Experiment gives LaScO3 (Pnma) a band gap of 6.0 eV (onset of optical conductivity). GW (G₀W₀@PBE) gives LaScO3 in P3m1 a calculated smallest direct gap of 5.587 eV.
Experimentally, unstrained LaKTe2 (R-3m) has a volume of 38.36 Å³/atom (diffraction). MACE-MPA-0 (machine-learned potential) gives rhombohedral LaKTe₂ in R-3m (-3% uniaxial deformation along [1-100]) a volume of 39.6 Å³ per atom.
PBEsol+D3(BJ) predicts that rhombohedral Zn₆MgO₇ in R3m (+1% (0001) biaxial strain) has an electron effective mass of 0.17 electron masses.
DFT-PBEsol predicts that tetragonal Sn₂LaNaO₆ in I-42m (+1% (110) biaxial strain) has a volume of 13.0 Å³ per atom.
In the lab, unstrained NbSe2 (P63/mmc) shows a volume of 21.44 Å³/atom (diffraction). r2SCAN+D3(BJ) gives 2H-NbSe₂ (+1% (0001) biaxial strain) a volume of 22.0 Å³ per atom.
PBE+U gives EuPd2Sb2 in P4/nmm a largest spin moment on one atom of 6.730 μB.
MEAM (force field) gives rhombohedral CoFe₈Mn₃ in R32 (-1.5% uniaxial deformation along [1-100]) a volume of 11.8 Å³ per atom.
DFT-PBEsol gives monoclinic Nb₂ZrHfO₈ in P2 a volume of 12.0 Å³ per atom.
PBE+U gives tetragonal IrZnCoO₄ in P4₁22 a largest spin moment on one atom of 2.630 μB.
Measurements on TiO2 (P42/mnm) find a static permittivity of 100 (rutile, static). DFT-PBEsol gives rutile TiO2 in P42/mnm (remark: doubtful) a static dielectric constant of 447.7.
DFT-PBEsol gives rorisite (CaFCl) (external pressure of 2.5 GPa) a static dielectric constant of 9.3.
DFT-PBEsol gives rhombohedral MgCaS₂ in R-3m a bulk modulus of 69 GPa.
DFT-PBEsol predicts that cubic Sn₃SiC₄ in P-43m (+1.5% (001) biaxial strain) has a static dielectric constant of 13.5.
PET-OMAD-S (machine-learned potential) predicts that orthorhombic GaInSc₂N₄ in Fmmm has a volume of 11.1 Å³ per atom.
PBE+U predicts that monoclinic SnEuBaS₄ in P2₁/c has a volume of 28.2 Å³ per atom.
rev-vdW-DF2 gives rhombohedral SnGeBi₂Te₅ in R3m (-0.5% (0001) biaxial strain) a volume of 32.9 Å³ per atom.
PET-OMat-S (machine-learned potential) predicts that Hf3MoN2 in Amm2 (remark: without LO-TO splitting) has a highest zone-center phonon of 595 cm⁻¹.
MACE-MPA-0 (machine-learned potential) predicts that hexagonal Ag₂Y in P6/mmm has a bulk modulus of 56 GPa.
HSE06@PBE gives a 2D slab of GeSe an ionization energy of 4.74 eV.
MACE-MPA-0 (machine-learned potential) gives Zn6S2Se3Te in P3m1 a lowest optical phonon at the zone centre (negative if imaginary) of 28.04 cm⁻¹.
DFT-PBE gives tetragonal Mg₅S₄Te in I-4m2 a density of 2.504 g/cm³, a mean distance to the nearest neighbour of 2.510 Å, a lattice constant a of 4.159 Å, a lattice constant c of 28.93 Å and a mean distance from the Mg site to its 4 nearest neighbours of 2.537 Å.
SevenNet-0 (machine-learned potential) gives rhombohedral Hf₃TiC₃N in R3m (+1% (0001) biaxial strain) a volume of 11.9 Å³ per atom.
revTPSS gives orthorhombic TiZrSi₂ in Pmc2₁ (remark: doubtful: it includes the strain energy of another functional's geometry) a formation energy of -0.95 eV per atom.
DFT-PBEsol predicts that FeCoO2 in P2/m has a shortest distance from Co to its first shell of neighbours of 2.091 Å and a longest distance from Co to its first shell of neighbours of 2.093 Å.